Calculated properties

r²SCAN+rVV10 gives Na5AuAs2 (P63/mmc) a formation energy of -0.54 eV per atom. r²SCAN+U+rVV10 gives Na2TiCl4 (Pbam, no. 55) a formation energy of -1.99 eV per atom. r2SCAN gives Pr2CuGaO6 (P21/c) a formation energy of -2.52 eV per atom. r2SCAN predicts that Li6Cd3As4 (P-42m, no. 111) has a formation energy of -0.51 eV per atom. r²SCAN+U gives Ba2CoFeO6 (Cc, no. 9) a formation energy of -2.03 eV per atom. r²SCAN+rVV10 predicts that KTi3Cl6 (C2/m, no. 12) has a formation energy of -1.79 eV per atom. When Cu2ZnSnS4 (I-4) is measured, the formation enthalpy is -467.6 kJ/mol, or -0.6058 eV/atom. HSE06 predicts that Cu2ZnSnS4 (I-4, no. 82) has a formation energy of -0.59 eV per atom. r²SCAN+U predicts that CdZn2V6O12 (C2/c, no. 15) has a formation energy of -2.29 eV per atom. PBE predicts that NdAuSn (P6_3mc, no. 186) has a formation energy of -0.84 eV per atom. r2SCAN gives Ba2CoNbO6 (R-3m) a formation energy of -2.72 eV per atom. r2SCAN gives K4CuO4 (P-1, no. 2) a formation energy of -1.17 eV per atom. Experiment gives BeO (P63mc) a formation enthalpy of -610.9 kJ/mol (298 K). r2SCAN gives BeO (F-43m, no. 216) a formation energy of -2.97 eV per atom. r2SCAN predicts that ordered In0.5Ga0.5Te (P-6m2, no. 187) has a formation energy of -0.45 eV per atom. r2SCAN gives EuMgHF3 (Cmc2_1, no. 36) a formation energy of -3.05 eV per atom. r2SCAN predicts that Rb2Ca(CO3)2 (R-3m, no. 166) has a formation energy of -2.16 eV per atom. r2SCAN predicts that TlMnSe2 (R-3m) has a formation energy of -0.67 eV per atom.